First-principles data

alpha-quartz germanium dioxide (P3₂21) was studied in PET-MAD-S 1.6 (machine-learned potential), where its cell volume per atom equals 13.7 Å3/atom. In experiments on GeO2 (P3221), the volume is 13.53 Å³/atom (diffraction).

The (11-20) surface of CuPt-ordered In2PAs (R3m) (4.2 Å film) was studied in PET-MAD-S 1.6 (machine-learned potential), where its γ_surf equals 0.53 J/m^2.

alpha-tin (Fd3̄m) was studied in DFT (LDA), where its B0 equals 46 GPa. As measured, it has a bulk modulus of 42.5 GPa (semiconducting form).

Within MACE-MPA-0 (machine-learned potential), Li₂ZrSiO₅ (P4/nmm) is found to have a C44 of 62.66 GPa, a maximum zone-centre phonon frequency ω_max of the modelled cell of 928.5 cm⁻¹, a Poisson's ratio (Voigt–Reuss–Hill average) of 0.283, a speed of sound (longitudinal, polycrystalline) of 7.643 km/s, an aggregate shear-wave velocity VS of 4.206 km/s and a ΘD (elastic) of 622.9 K.

Within DFT-r2SCAN, the (100) surface of TiSiGe (C2/m) (20.6 Å film) is found to have a density of states within about 0.2 eV of the Fermi energy of 0.300 states/eV per atom.

N-site O (site 2 of 2) in β-silicon nitride (1 out of 16) was studied in DFT (LDA) (remark: doubtful: it includes the strain energy of another functional's geometry), where its substitution energy E_sub equals 1.32 eV.

Within PBE+D3(BJ), the neutral Sb self-interstitial in Bi₅SbSeTe₅ (P3m1) (36-atom supercell, elemental reference states) is found to have a formation enthalpy of 2.15 eV.

Si substituting for P in rock-salt InP (Fm-3m) (1 in 16) was studied in DFT-PBEsol, where its lattice constant a equals 5.467 angstrom, its mean distance between the dopant and its 6 nearest neighbours equals 2.790 angstrom and its lattice volume change on a per-atom basis equals 0.620 %.

Within DFT-PBEsol, Sc-site Cd in YScGaN₃ (P3m1) (1 out of 4) is found to have a substitution energy E_sub of 6.18 eV.

Within SevenNet-0 (machine-learned potential), Rh2O3(II)-type indium oxide is found to have a cell volume per atom of 12.9 Å3/atom. In the lab, In2O3 (R-3c) shows a volume of 12.61 Å³/atom (diffraction).

cesium calcium bromide (P6₃/mmc) was studied in MACE-MPA-0 (machine-learned potential), where its formation energy per atom equals -2.13 eV per atom.

Within PBE+D3, a freestanding sheet of Bi₂Sb₂STe₅ (Pm) (1 layer thick) (remark: doubtful: it includes the strain energy of another functional's geometry) is found to have a formation energy per atom of -0.11 eV per atom.

ordered W₀.₅Mo₀.₅O₃ (Pmn2₁) was studied in r2SCAN+rVV10, where its electron effective mass m* equals 0.78 m₀.

Within DFT-PBE, Ru-site Pt in Bi₂RuFeO₆ (R3) (1 out of 4) (remark: not the ground state) is found to have a maximum local spin moment of 3.440 Bohr magnetons.

Within DFT-PBEsol, Ge-site In in ordered Ge₀.₂₅Si₀.₇₅ (P4̄m2) (1 out of 8) (remark: doubtful) is found to have a substitution energy E_sub of 1.11 eV.

Within DFT-PBEsol, the chromium(III) telluride(112̄0) surface (R3̄) (6.8 Å thick) is found to have a density of states within about 0.2 eV of the Fermi energy of 0.405 states/eV per atom, a spin polarization ratio near the Fermi energy of 85.04 % and a maximum local spin moment of 3.076 Bohr magnetons.

Within DFT-PBEsol, the TaMoN₂(1 0 0) surface (Imm2) (5.8 Å thick) is found to have a γ_surf of 2.78 J/m^2.

Sc₂AlGaN₄ (Cm) was studied in DFT-PBE, where its electron effective mass m* equals 0.41 m₀.

Within DFT-PBEsol, the hcp iron(0001) surface (9.5 Å thick) (remark: doubtful) is found to have an electron work function of 4.76 eV. When Fe (Im-3m) is measured, the work function is 4.31 eV (average of many determinations).

The neutral O self-interstitial in LiAg₃O₂ (Ibam) (24-atom supercell, elemental reference states) was studied in MACE-MPA-0 (machine-learned potential), where its formation enthalpy equals 0.69 eV.

Within BLYP, the sodium yttrium sulfide(112̄0) surface (R3̄m) (4.0 Å thick) is found to have a VBM depth below vacuum of 5.15 eV.

Within DFT-PBE, a neutral Li interstitial in In5Ga2AlSb8 (Amm2) (32-atom cell) is found to have a calculated E_gap (HOMO-LUMO) of 0.000 eV.

Within DFT-PBEsol, the InAlO₃(101̄0) surface (P6₃/mmc) (8.5 Å thick) is found to have a VBM depth below vacuum of 5.78 eV.

Within optB88-vdW, the ordered TiSi₁.₅Ge₀.₅(1 0 0) surface (C2) (4.2 Å thick) (remark: doubtful: it includes the strain energy of another functional's geometry) is found to have a γ_surf of 1.48 J/m^2.